DFT results

DFT (LDA) gives ordered Sn$_{0.25}$Si$_{0.75}$ in P-4m2, #115 (at 1 gigapascals) (remark: doubtful: the gap is so narrow that the bands may be crossed or inverted) a computed energy gap of 0.09 eV.

PBEsol0 predicts that ordered GeSe$_{0.5}$Te$_{0.5}$ in R3m, #160 (under biaxial strain of +3% in the (0001) plane) has a computed energy gap of 1.36 eV.

DD-RSH-CAM predicts that TlYS$_2$ in R3m, #160 has a computed energy gap of 2.24 eV.

DFT-HSE06 predicts that Ti$_2$Ge in I4/mcm, #140 has a computed energy gap of 0.00 eV.

DFT-HSE06 gives ordered Cs$_{0.5}$Rb$_{0.5}$CdP in P4mm, #99 ((001)-plane biaxial strain: +1.6%, cell clamped out of plane) a computed energy gap of 1.13 eV.

HISS gives InGa$_3$TlSb$_5$ in R3m, #160 a computed energy gap of 0.00 eV.

DSH gives HfPb$_2$GeO$_8$ in Cmm2, #35 (same cell size and shape as HfSn$_2$GeO$_8$) a computed energy gap of 3.56 eV.

MVS gives B19 MoIr in Pmma, #51 ([001] axis strained uniaxially by -3%) a computed energy gap of 0.00 eV. When unstrained MoIr (Pmma) is measured, the band gap is 0 eV (a metal, no gap).

DFT-PBEsol predicts that ZnSiO$_3$ in P-1, #2 has a computed energy gap of 3.16 eV.

CAM-B3LYP+SOC gives Li2LuBiTe4 in P2/m a computed energy gap of 3.27 eV.

DD-RSH-CAM predicts that BaZrWO$_6$ in P312, #149 has a computed energy gap of 6.34 eV.

vdW-DF3-opt1 predicts that HfIrCu in Cmcm has a computed energy gap of 0.00 eV.

HISS+SOC gives Sr$_2$CuAl in R3m, #160 a computed energy gap of 0.00 eV.

CAM-B3LYP predicts that YCuSnSe$_2$S in Cc, #9 has a computed energy gap of 4.53 eV.

DFT-HSE06 gives VCu$_2$ in Immm, #71 a computed energy gap of 0.00 eV.

DFT-HSE06 predicts that TaW$_4$Mo in Cmm2, #35 has a computed energy gap of 0.00 eV.

DFT-HSE06 predicts that CuC$_2$N$_2$S$_2$ in C2/m, #12 (remark: doubtful) has a computed energy gap of 1.25 eV. Measurements on CuC2N2S2 (P-1) find an optical gap of 1.3 eV (give or take 0.1, at an unstated temperature, by diffuse reflectance, on a powder).

DFT-HSE06 predicts that VNi in Pm-3m has a computed energy gap of 0.00 eV.

DFT-HSE06 predicts that CdSiP$_2$ chalcopyrite has a computed energy gap of 2.01 eV. Measurements on it find a band gap of 2.2 eV.

HSE12 gives Ba$_2$V$_3$O$_9$ in P2$_1$, #4 (under biaxial strain of +0.5% in the (001) plane) a computed energy gap of 3.69 eV.

MN15 gives In3GaP2Sb2 in C2 (+1% biaxial strain in the (100) plane) a computed energy gap of 1.64 eV.

DFT-HSE06 gives ordered RaBe$_2$As$_{0.5}$P$_{1.5}$ in Amm2, #38 a computed energy gap of 0.96 eV.

WC gives InGa$_2$BSb$_4$ in Pm, #6 (under biaxial strain of +1% in the (001) plane) a computed energy gap of 0.00 eV.

DFT-HSE06 predicts that Zn$_3$SeTe$_2$ in Pmm2, #25 has a computed energy gap of 1.88 eV.

HSEsol predicts that Ca$_4$Rh$_2$NiPdZn$_2$ in Cm, #8 has a computed energy gap of 0.00 eV.

MS-PBEl predicts that HfPt$_2$Ge$_3$ in Pm, #6 has a computed energy gap of 0.00 eV.

rev-vdW-DF2 predicts that Ge3Sn6C in R3m has a computed energy gap of 0.00 eV.

DFT (LDA) predicts that LaIr2Ga2 in I4/mmm has a computed energy gap of 0.00 eV.

DFT-HSE06 predicts that BaTiNb$_2$O$_8$ in P-3m1, #164 ([11-20] axis strained uniaxially by +3%) has a computed energy gap of 4.49 eV.

LAK predicts that stannite Cu2CdSnSe4 in I-42m (-3.6% biaxial strain in the (100) plane, other dimensions held) has a computed energy gap of 0.38 eV. Experimentally, unstrained Cu2CdSnSe4 (tetragonal, I-42m) has a band gap of 0.96 eV.

DFT-r2SCAN predicts that LaRh$_2$B$_2$O in I4/mmm, #139 has a computed energy gap of 0.00 eV.

DFT-HSE06 predicts that Ni3In in Pm-3m (-2.4% uniaxial strain along [001]) has a computed energy gap of 0.00 eV. As measured, unstrained Ni3In (P63/mmc) has a band gap of 0 eV (a metal, no gap).